According to PBE+D3, marcasite FeTe2 (Pnnm) has a heat of formation of -0.25 eV atom⁻¹. As measured, FeTe2 (Pnnm) has a formation enthalpy of -17.3 kcal/mol (ε, 298 K).
According to PBE+D3, Laves phase CsBi₂ has a heat of formation of -0.33 eV atom⁻¹.
At the HSE06+D3 level, Bi₂ZnB₂O₇ (Pba2, no. 32) shows a heat of formation of -1.86 eV atom⁻¹.
According to vdW-DF-cx, alpha-MnSO₄ has a heat of formation of -1.47 eV atom⁻¹. As measured, it has a formation enthalpy of -1066.1 kJ/mol (orthorhombic, 298 K).
According to PET-OMATPES (a learned potential that was trained on r2SCAN), at its own relaxed structure and not DFT's, ScAu₂ (I4/mmm, no. 139) has a heat of formation of -0.87 eV atom⁻¹. In experiments on it, the formation enthalpy is -250.2 kJ/mol (high-temperature direct synthesis calorimetry).
According to DFT-LDA, CdMoTeO₆ (P4̄2₁m, no. 113) has a heat of formation of -1.76 eV atom⁻¹.
According to RPBE, Cu2MgSiS4 (Pmn21) has a heat of formation of -0.66 eV atom⁻¹.
At the vdW-DF-cx level, La₁₀OSe₁₄ (I4₁/acd, no. 142) shows a heat of formation of -2.20 eV atom⁻¹.